Calculated properties

crystal & symmetry & system & theory & remark & V/N [Å^3/atom] & observed \\
\hline
SnSi5C6 & P3m1 & at 1.5 GPa & GFN1-xTB (tight binding) & - & 11.5 & - \\
rhombohedral TaCu3Te3Se & R3m, #160 & +1.2% biaxial strain parallel to (10-10) & PET-OMat-S+D3(BJ) (machine-learned potential) & - & 24.2 & - \\
rhombohedral ordered InGa0.5Al0.5O3 & R3, #146 & - & DFT (PBE) & - & 11.4 & - \\
rhombohedral ordered In0.2Al0.8P & R3m, #160 & uniaxial strain ε = -2% along [0001] & DFT (PBEsol) & - & 21.4 & - \\
orthorhombic TiSi2O6 & C222, #21 & at 3 GPa & RPBE & - & 15.7 & - \\
trigonal Al6CuPt2 & P-3m1, #164 & at 4 GPa & DFT (PBEsol) & - & 16.1 & - \\
orthorhombic ordered Hf0.25Zr0.75Se2 & Cmmm, #65 & - & DFT (PBEsol) & - & 22.5 & - \\
rhombohedral Nb3Zr2N5 & R-3m, #166 & at 20 GPa & DFT (r2SCAN) & - & 10.6 & - \\
orthorhombic GaCu2Ag3Ni2 & Pmmm, #47 & at 6 GPa & PET-MAD-S 1.6 (machine-learned potential) & - & 13.1 & - \\
Sn2PbSi & R3m & - & rev-vdW-DF2 & - & 33.3 & - \\
α-WO3 & P4/nmm, #129 & - & DFT (PBE) & - & 14.1 & volume = 13.83 Å³/atom (diffraction) \\
orthorhombic NiLi3Rb2O4 & Ibam, #72 & - & PBE+U & - & 13.9 & - \\
cubic PtTiSi & F-43m, #216 & uniaxial strain ε = +0.5% along [001] & CHGNet 0.3.0 (machine-learned potential) & - & 17.0 & - \\
CdCl2-type NiI2 & - & - & DFT-LDA & not the ground state; doubtful & 25.2 & - \\
orthorhombic W2O3S3 & Cmm2, #35 & at 4 GPa & rev-vdW-DF2 & - & 19.7 & - \\
hexagonal GaBNSb & P-6m2, #187 & - & r2SCAN+D4 & - & 19.0 & - \\
epsilon-Bi2O3 & Pccn, #56 & -0.5% biaxial strain parallel to (100) & DFT (PBEsol) & - & 17.4 & unstrained Bi2O3 (Pccn): volume = 17.62 Å³/atom (293 K, diffraction) \\
chalcopyrite InAgTe2 & - & - & DFT (r2SCAN) & - & 34.1 & volume = 33.02 Å³/atom (diffraction) \\
hexagonal Fe4Zr3Sb2 & P-62m, #189 & uniaxial strain ε = +3% along [11-20] & DFT (PBE) & - & 17.3 & - \\
tetragonal SbRuO3 & P4mm, #99 & - & DFT (PBEsol) & - & 12.4 & - \\
TaPtSi2 & P4/mmm & - & DFT (PBEsol) & - & 14.4 & - \\
tetragonal Fe3Co & P4/mmm, #123 & +0.75% biaxial strain parallel to (001) & EAM (force field) & - & 11.6 & - \\
hexagonal PbS & P6_3/mmc, #194 & initial structure: NiAs type & rev-vdW-DF2 & - & 26.8 & PbS (Fm-3m): volume = 25.98 Å³/atom (200 K, diffraction) \\
Fe3NiB4 & Pmn21 & +2.25% biaxial strain in the (100) plane & DFT (PBEsol) & - & 7.9 & - \\